DFT results

At the HSE06 level, a neutral vacancy on the zinc sublattice (VZn) in tetragonal ordered Cd$_{0.2}$Zn$_{0.8}$Te (I-4) (30-atom cell) shows a computed largest eigenvalue gap in the neighborhood of the Fermi level of 1.971 eV and a computed gap between the highest occupied and lowest unoccupied levels of 0.000 eV.
According to MGGAC, Al2GeTe (I-42d) has a computed largest eigenvalue gap in the neighborhood of the Fermi level of 1.816 eV and a computed gap between the highest occupied and lowest unoccupied levels of 1.816 eV.
According to TASK, a substitutional lead impurity at the barium site (PbBa) in orthorhombic Sc$_{2}$Ba$_{2}$O$_{5}$ (Pbam) (1 in 8) has a computed largest eigenvalue gap in the neighborhood of the Fermi level of 4.045 eV and a computed gap between the highest occupied and lowest unoccupied levels of 4.045 eV.
At the DD-r2SCANH level, a substitutional selenium impurity at the sulfur site (SeS) in tetragonal CuBaAsS$_{4}$ (I-4) (25% Se) shows a computed largest eigenvalue gap in the neighborhood of the Fermi level of 2.166 eV and a computed gap between the highest occupied and lowest unoccupied levels of 2.166 eV.
At the HSE06 level, a substitutional mercury impurity at the gold site (HgAu) in orthorhombic AuCs$_{4}$H$_{3}$ (Pmmm) (1 in 4) shows a computed largest eigenvalue gap in the neighborhood of the Fermi level of 2.077 eV and a computed gap between the highest occupied and lowest unoccupied levels of 0.000 eV.
At the HSE06@PBE level, orthorhombic SnGe$_{2}$SiO$_{8}$ (Cmmm) shows a computed largest eigenvalue gap in the neighborhood of the Fermi level of 3.779 eV and a computed gap between the highest occupied and lowest unoccupied levels of 3.779 eV.
According to HSE06, a neutral Se vacancy in a sheet of Mo2SSeTe2 (36-atom cell) has a computed largest eigenvalue gap in the neighborhood of the Fermi level of 1.323 eV and a computed gap between the highest occupied and lowest unoccupied levels of 1.323 eV.
At the HSE06 level, a substitutional arsenic impurity at the antimony site (AsSb) (site 1 of 3) in monoclinic ordered AlP$_{0.5}$Sb$_{0.5}$ (Cm) (5.56% As) shows a computed largest eigenvalue gap in the neighborhood of the Fermi level of 1.371 eV and a computed gap between the highest occupied and lowest unoccupied levels of 1.371 eV.
According to HSE06, a neutral P vacancy (site 1 of 4) in Al3NP2 (P3m1) (48-atom cell) has a computed largest eigenvalue gap in the neighborhood of the Fermi level of 0.727 eV, a computed gap between the highest occupied and lowest unoccupied levels of 0.000 eV and a largest local magnetic moment (spin contribution) of 0.064 μB.
At the DD-r2SCANH level, zircon-type ZrSiO$_{4}$ shows a computed largest eigenvalue gap in the neighborhood of the Fermi level of 7.707 eV and a computed gap between the highest occupied and lowest unoccupied levels of 7.707 eV. Measurements on ZrSiO4 (I41/amd) find a band gap of 6.5 eV (body-centred tetragonal, approximate).
At the HSE06+D3(BJ) level, a neutral vacancy on the sulfur sublattice (VS) (site 3 of 3) in monoclinic GaS (C2/m) (36-atom cell) shows a computed largest eigenvalue gap in the neighborhood of the Fermi level of 2.121 eV and a computed gap between the highest occupied and lowest unoccupied levels of 2.121 eV. Measurements on undoped GaS (β) find a band gap of 2.5 eV (indirect).
According to HSE06, cubic ZnO$_{2}$ has a computed largest eigenvalue gap in the neighborhood of the Fermi level of 4.540 eV and a computed gap between the highest occupied and lowest unoccupied levels of 4.540 eV. Measurements on ZnO2 (Pa-3) find a band gap of 4.5 eV (nanostructure, optical measurement).
At the LDA level, a substitutional phosphorus impurity at the tellurium site (PTe) (site 1 of 4) in monoclinic GaIn$_{7}$Te$_{4}$Se$_{4}$ (Pm) (1 in 8) shows a computed largest eigenvalue gap in the neighborhood of the Fermi level of 0.293 eV and a computed gap between the highest occupied and lowest unoccupied levels of 0.000 eV.
According to DSH, delafossite AgAlO2 (R-3m) has a computed largest eigenvalue gap in the neighborhood of the Fermi level of 3.287 eV and a computed gap between the highest occupied and lowest unoccupied levels of 3.287 eV. Measurements on AgAlO2 (R-3m) find an optical gap of 3.6 eV (powder, diffuse reflectance).
According to LDA, a neutral vacancy on the chlorine sublattice (VCl) in rhombohedral TlSrSCl (R3m) (28-atom cell) (remark: doubtful: the moment doesn't fit the electron count, so bands are partly filled on this k-mesh) has a computed largest eigenvalue gap in the neighborhood of the Fermi level of 1.874 eV and a computed gap between the highest occupied and lowest unoccupied levels of 0.000 eV.
At the sX-LDA level, a neutral vacancy on the tellurium sublattice (VTe) (next to 1 Mg and 3 Zn) in orthorhombic ordered Mg$_{0.5}$Zn$_{0.5}$Te (Pnma) (32-atom cell) shows a computed largest eigenvalue gap in the neighborhood of the Fermi level of 1.800 eV and a computed gap between the highest occupied and lowest unoccupied levels of 1.800 eV.